Task: estimate the r²SCAN+D3(BJ)-ATM result for substitutional Te on the As site (site 2 of 2) in ordered GaAs0.5Sb0.5 (P1) (substituted fraction x = 1/8).
Answer: computed maximum gap around the Fermi energy 0.404 eV and computed occupied-unoccupied gap 0.000 eV
Experimentally, undoped GaAs0.5Sb0.5 (alloy, F-43m) has a band gap of 0.81 eV.

Task: estimate the DFT (LDA) result for KLiMgO2 (C2/m).
Answer: computed maximum gap around the Fermi energy 3.435 eV and computed occupied-unoccupied gap 3.435 eV

Task: estimate the DFT (LDA) result for I substituting for Te (site 5 of 5) in Bi2Sb2STe5 (Cm) (1 in 15).
Answer: computed maximum gap around the Fermi energy 0.401 eV and computed occupied-unoccupied gap 0.000 eV

Q: What does DFT (LDA) give for a neutral H interstitial in MnF2 (Pbcn) (24-atom cell)?
A: The computed maximum gap around the Fermi energy is 1.088 eV and the computed occupied-unoccupied gap is 1.088 eV.
As measured, undoped MnF2 (rutile, P42/mnm) has a band gap of 9.0 eV.

Q: What does SCAN+rVV10 give for stishovite (silica)?
A: The computed maximum gap around the Fermi energy is 6.528 eV and the computed occupied-unoccupied gap is 6.528 eV.
In the lab, SiO2 (P42/mnm) shows an optical gap of 8.75 eV (single crystal, 290 K, optical absorption threshold).

Q: What does DFT-HSE06 give for substitutional S on the O site in Lu2O3 (lutetium oxide) (R-3c) (substituted fraction x = 1/18)?
A: The computed maximum gap around the Fermi energy is 4.922 eV and the computed occupied-unoccupied gap is 4.922 eV.
Measurements on undoped Lu2O3 (Ia-3) find a band gap of 5.79 eV (optical spectra).

Task: estimate the DFT-PBEsol result for GeCu2O4 (C2/c) (remark: doubtful).
Answer: computed maximum gap around the Fermi energy 0.280 eV

Task: estimate the r²SCAN50 result for Mg2PN3 (Cmc21).
Answer: computed maximum gap around the Fermi energy 8.091 eV and computed occupied-unoccupied gap 8.091 eV
Experimentally, it has a band gap of 5.0 eV (powder, diffuse reflectance).

Q: What does PBE0-1/3 give for Hg substituting for Al (5-fold site) in Al2SiO5 (Pnnm) (1 in 8)?
A: The computed maximum gap around the Fermi energy is 3.500 eV, the computed occupied-unoccupied gap is 3.264 eV, the total spin moment m_s of the cell is 1 μB and the highest spin moment of any atom is 0.329 μB.
When undoped Al2SiO5 (andalusite, Pnnm) is measured, the band gap is 9.2 eV (300 K, normal-incidence specular reflectance).

Q: What does HISS give for the neutral S vacancy (next to 1 La, 2 Na and 3 Sr) in NaSr2LaS4 (P2/m) (32-atom simulation cell) (remark: doubtful: the moment doesn't fit the electron count, so bands are partly filled on this k-mesh)?
A: The computed maximum gap around the Fermi energy is 2.203 eV, the computed occupied-unoccupied gap is 0.000 eV, the total spin moment m_s of the cell is 1 μB and the highest spin moment of any atom is 0.041 μB.

Q: What does DSH give for substitutional Au on the Ga site in GaN (gallium nitride) (with 5.56% gold)?
A: The computed maximum gap around the Fermi energy is 0.844 eV, the computed occupied-unoccupied gap is 0.000 eV, the total spin moment m_s of the cell is 2 μB and the highest spin moment of any atom is 0.484 μB.
Experimentally, undoped GaN (hexagonal, P63mc) has a band gap of 3.45 eV.

Task: estimate the r²SCAN+rVV10 result for substitutional Fe on the Ru site in SrRu2O6 (P-31m) (substituted fraction x = 1/6).
Answer: computed maximum gap around the Fermi energy 0.683 eV and computed occupied-unoccupied gap 0.683 eV
Measurements on undoped SrRu2O6 (P-31m) find a band gap of 0.4 eV (single crystal, 10 K, Ru L3 RIXS).

Q: What does DFT-HSE06 give for substitutional Ga on the Ag site in wurtz-stannite Ag2CdGeS4 (substituted fraction x = 1/8)?
A: The computed maximum gap around the Fermi energy is 1.530 eV and the computed occupied-unoccupied gap is 1.530 eV.
As measured, undoped Ag2CdGeS4 (Pna21) has a band gap of 2.32 eV (UV/vis/NIR diffuse reflectance).

Q: What does DFT-HSE06 give for Mn substituting for Ge in α-quartz GeO2 (P3121) (1 in 9)?
A: The computed maximum gap around the Fermi energy is 2.984 eV, the computed occupied-unoccupied gap is 2.984 eV, the total spin moment m_s of the cell is 3 μB and the highest spin moment of any atom is 2.506 μB.
Experimentally, undoped GeO2 (hexagonal, quartz type, P3121) has a band gap of 6.6 eV.

Q: What does r²SCAN50 give for neutral interstitial He in Sc6ReO12 (R-3) (38-atom simulation cell) (remark: doubtful)?
A: The computed maximum gap around the Fermi energy is 5.082 eV.

Task: estimate the DD-r²SCANH result for substitutional Bi on the Sn site in Sr2SnI6 (R-3m) (substituted fraction x = 1/4).
Answer: computed maximum gap around the Fermi energy 1.293 eV, computed occupied-unoccupied gap 0.986 eV, total spin moment m_s of the cell 1 μB and highest spin moment of any atom 0.479 μB